Calculated properties

rhombohedral BaCdGaPd (R3m), under uniaxial strain of +2% in the [0001] direction, other dimensions fixed by vdW-DF3-opt2 -> calculated band gap 0.00 eV
delafossite CuGaO₂ by r2SCAN+D3(BJ)-ATM -> calculated band gap 1.33 eV; vs expt.: band gap = 2.55 eV (powder, optical absorption)
tetragonal Ag₃Cl₄Cu (I-42m) by DD-r2SCANH -> calculated band gap 3.12 eV
trigonal C₂N₄Ta₃Ti₃ (P3m1) by LDA (VWN) -> calculated band gap 0.00 eV
orthorhombic Al₂As₃Ga (Imm2), pressurized to 4 GPa by B3PW91 -> calculated band gap 2.43 eV
zinc blende BeS (F-43m), (110)-plane biaxial strain: +2% by WC -> calculated band gap 2.88 eV; vs expt.: unstrained BeS (F-43m): band gap = 5.5 eV
rhombohedral AlN₄Sc₂Y (R-3m), (10-10)-plane biaxial strain: +0.8% by M06-SX -> calculated band gap 1.45 eV
Hg4SSe2Te (P3m1), on the lattice of Cd4SSe2Te by r2SCAN meta-GGA -> calculated band gap 0.00 eV
monoclinic Ag₂CdGeSe₂Te₂ (C2), (100)-plane biaxial strain: -0.75% by HSE06 hybrid DFT -> calculated band gap 0.74 eV
trigonal Mo₃S₅Te₃Zr (P3m1) by HSE06+D3(BJ) -> calculated band gap 0.00 eV
monoclinic Hf₂Se₃Te (Cm), pressurized to 8 GPa by HSE06+D3(BJ) -> calculated band gap 0.00 eV
InO₄V-V by HSE06 hybrid DFT -> calculated band gap 3.04 eV